Computed values

formula  space group  case  method  result  measured
TaCo₃H  P6₃/mmc  -  DFT-r2SCAN  ρ 12.07 g/cc; formation energy ΔEcp relative to the most competing phases -6 meV atom⁻¹; E_coh per atom 4.99 eV atom⁻¹; DOS at the Fermi level 0.58 per eV per atom  -
Bi₂ThO₄Se  P4/mmm  -  DFT-r2SCAN  calculated bandgap energy 0.47 eV  -
NaBe2AlO4  P-3m1  -  DFT-r2SCAN  ρ 3.36 g/cc; formation energy ΔEcp relative to the most competing phases 67 meV atom⁻¹; E_coh per atom 5.78 eV atom⁻¹  -
Ag3VS4  P-43m  start: r²SCAN  G0W0 from r2SCAN  minimum direct gap from r²SCAN-based G₀W₀ 2.05 eV; r2SCAN-based G0W0 direct–fundamental gap difference 0.27 eV  -
La₂MoO₆  Fm-3m  -  DFT-PBE  calculated bandgap energy 1.89 eV  La2MoO6 (I-42m): band gap = 3.65 eV (powder, absorption edge from reflection spectrum)
Ra₃AsI₃  Pmmm  -  DFT-r2SCAN  net spin moment 0.00 Bohr magnetons per atom  -
Cs₂SrBr₂Cl₂  I4/mmm  -  an optimally tuned hybrid with spin-orbit coupling  calculated bandgap energy 7.87 eV  -
Cs₂Ag₂Cr₃O₁₁  P1  -  r2SCAN+U  mean atomic volume 20.8 A^3/atom  -
Cs2HgZnF6  Fm-3m  -  DFT-HSE06  calculated bandgap energy 3.80 eV  -
Sc₂CoIn  P4/mmm  -  DFT-r2SCAN  calculated bandgap energy 0.00 eV  -
Li₂Th₃Sb₂O₄  I4/mmm  -  DFT-r2SCAN  mean atomic volume 18.5 A^3/atom  -
CsSrCl3  Pnma  -  DFT-PBE  calculated bandgap energy 5.12 eV  -